Simulation summary

When Ag$_4$CuAl$_5$ [P$\bar{6}$m2, #187] (at 3 GPa) is calculated with EAM (force field) (remark: doubtful: it relaxed to a cell whose proportions differ from the given one's by over 8%), the atomic volume is 16 Å³ per atom. When cubic perovskite SrNbO3 [Pm-3m] (-1% uniaxial strain along [110]) is calculated with PET-OMAD-S (machine-learned potential), the atomic volume is 13 Å³ per atom. When unstrained SrNbO3 (Pnma) is measured, the volume is 13.07 Å³/atom (diffraction). When AuSn$_8$Sb [C222, #21] is calculated with DFT (PBE), the atomic volume is 28 Å³ per atom. When H2TeO4 [P212121] (-0.75% biaxial strain in the (001) plane) is calculated with r2SCAN+D3(BJ), the atomic volume is 11 Å³ per atom. We ran DFT (PBE) on GeSi$_2$ [Cm, #8] (-0.8% uniaxial strain along [010]) and found that its atomic volume is 23 Å³ per atom. We ran DFT (r2SCAN) on rutile SnO2 [P42/mnm] and found that its atomic volume is 12 Å³ per atom. Experimentally, SnO2 (P42/mnm) has a volume of 11.91 Å³/atom (diffraction). We ran DFT (PBE) on CuAl$_3$ [P4/mmm, #123] and found that its atomic volume is 15 Å³ per atom. We ran DFT (r2SCAN) on Cd$_4$S$_3$Te [P3m1, #156] and found that its atomic volume is 28 Å³ per atom.